Calculated properties

Sn₂Au (I4/mmm) was studied in rev-vdW-DF2, where its volume equals 25 Å^3/atom. In experiments on Sn2Au (Pbca), the volume is 23.88 Å³/atom (diffraction).
Within vdW-DF-C09, WTaSi₄(100) surface (Cmmm) (9.1 Å thick) is found to have a density of states within about 0.2 eV of the Fermi energy of 0.505 states/eV per atom.